compound & symmetry & case & theory & remark & result & lab value \\
\hline
Sn$_{8}$AuPd & C222 & - & PET-MAD-S 1.6 (machine-learned potential) & - & bulk modulus 54 GPa & - \\
TiGeSi & - & (010) film, about 9 Å thick (on the ordered crystal's own axes), with Pd for the outermost Ge & GGA-PBE & - & density of states within about 0.2 eV of the Fermi level 0.697 states/eV per atom & - \\
antimonselite (antimony selenide) & - & freestanding sheet, layer number N = 1 & PET-OMat-S+D3(BJ) (machine-learned potential) & - & formation energy -0.1 eV/atom & - \\
RuCePO & P4/nmm & - & GGA-PBE & - & volume 16 Å³/atom & - \\
SnAl$_{3}$ & I4/mmm & neutral Al vacancy (site 1 of 2), Al-rich environment, 32 atoms per supercell & PBE+D3(BJ) & doubtful: it includes the strain energy of another functional's geometry & formation energy -0.1 eV & - \\
Sb2Se2Te & R3m & - & SevenNet-l3i5+D3(BJ) (machine-learned potential) & - & volume 28 Å³/atom & volume = 28.79 Å³/atom (diffraction) \\
ordered W$_{0.25}$Mo$_{0.75}$S$_{1.25}$Se$_{0.75}$ & Cm & neutral S vacancy (site 2 of 5), 24-atom cell, chemical potentials of the pure elements & PBE+D3(BJ) & - & formation energy 3.5 eV & - \\
gamma-MoC & P-6m2 & Mn substituting for Mo, 25% Mn & WC & - & density of states within about 0.4 eV of the Fermi level 0.309 states/eV per atom & - \\